DFT results

We ran r2SCAN+D3 on LaSeI [R-3m] and found that its net spin moment is 0.0 Bohr magnetons per atom.

When (ClO2F)4(Cl2) [P-1] is calculated with diffusion Monte Carlo on cohesion (with LDA's fixed nodes, against r2SCAN+rVV10), the DMC correction to the cohesive energy is -0.33 eV per atom.

When Au2HgIn3 [Pn-3m] is calculated with r2SCAN, the net spin moment is 0.0 Bohr magnetons per atom.

When Np2Se4S [P2_1/m] is calculated with r2SCAN (remark: the magnetic order is undecided), the maximum local magnetic moment is 3.44 μ_B, the μ_0M_s is 0.51 T, the absolute spin polarisation at the Fermi level is 82 % and the magnetic energy difference ΔE = E_other − E_FM (lowest-energy other order) is 1 meV per magnetic atom.

When the (100) surface of MgOsSi [Pnma] is calculated with r2SCAN, the specific surface energy is 1.8 J/m2.

We ran r2SCAN+rVV10 on CsAgMgI4 [I222] and found that its crystal density is 4.27 g/cc and its E_coh is 2.76 eV per atom.

We ran r2SCAN on Ca6YIr2 [C2/c] and found that its net spin moment is 0.0 Bohr magnetons per atom.

When Ba3La2Al2O7(O2)2 [I4mm] is calculated with HSE06, the calculated band gap is 2.6 eV.

When Sr2Ac6O11 [R-3m] (compare: mixture) is calculated with PBE, the V_atom (PBE) is 18.62 A^3/atom and the GGA-PBE formation energy E_form is -3.139 eV per atom.

We ran r2SCAN on cubic perovskite CsAuBr3 and found that its average volume per atom is 32 A^3/atom.

We ran PBEsol+U+V (U and V by linear response) on orthorhombic LaFeO3 (element: Fe) and found that its PBEsol+U+V band gap is 3.11 eV.

We ran r2SCAN on Zr2FeH5 [Cmcm] and found that its crystal density is 5.89 g/cc, its energy above the lowest-energy combination of other phases is 43 meV per atom, its E_coh is 3.90 eV per atom and its density of states at the Fermi energy is 0.27 per eV per atom.

We ran an optimally tuned hybrid (PBE-based, with a spin-orbit correction) on Cs2RbBr3 [P4/mmm] and found that its excess of the minimum direct energy gap over E_g as predicted by the optimally tuned hybrid is 0.00 eV.

We ran r2SCAN on Sr3Sc2Si3O12 [Ia-3d] and found that its net spin moment is 0.0 Bohr magnetons per atom.

We ran PBE+U on low-temperature orthorhombic La2NiO4 and found that its maximum local magnetic moment is 1.64 μ_B, its μ_0M_s is 0.00 T and its magnetic energy difference ΔE = E_other − E_FM (lowest-energy other order) is -86 meV per magnetic atom. Experiment gives it an ordered moment of 1.7 μB (for Ni, roughly, by neutron diffraction).

When Mg3Sn2P4Te [P1] is calculated with r2SCAN, the CBM effective mass is 0.22 m_0.

When NaFe2F7 [C2/c] is calculated with r2SCAN+U, the calculated band gap is 4.0 eV.

When Mn2Fe2SiP [Pm] is calculated with r2SCAN, the crystal density is 6.65 g/cc, the energy above the lowest-energy combination of other phases is -5 meV per atom, the E_coh is 4.44 eV per atom and the density of states at the Fermi energy is 0.30 per eV per atom.

We ran r2SCAN on CeNi9Si4 [I4/mcm] and found that its crystal density is 7.62 g/cc, its E_coh is 5.18 eV per atom and its density of states at the Fermi energy is 0.86 per eV per atom.

When Te2S7 [C2] is calculated with DD-r2SCANH with spin-orbit coupling, the calculated band gap is 1.6 eV.

We ran r2SCAN on AuGaBr4 [C2221] and found that its net spin moment is 0.0 Bohr magnetons per atom.

We ran r2SCAN+U on CsCr2F6 [C2/m] and found that its energy above the lowest-energy combination of other phases is 0 meV per atom and its density of states at the Fermi energy is 0.23 per eV per atom.

We ran r2SCAN+U+rVV10 on Cs2FeCl6 [Fm-3m] and found that its crystal density is 3.49 g/cc, its energy above the lowest-energy combination of other phases is 66 meV per atom and its density of states at the Fermi energy is 0.54 per eV per atom.

We ran r2SCAN+rVV10 on SnCl2 [P2_1/c] (remark: without LO-TO splitting) and found that its highest Γ-point phonon frequency is 241 cm-1.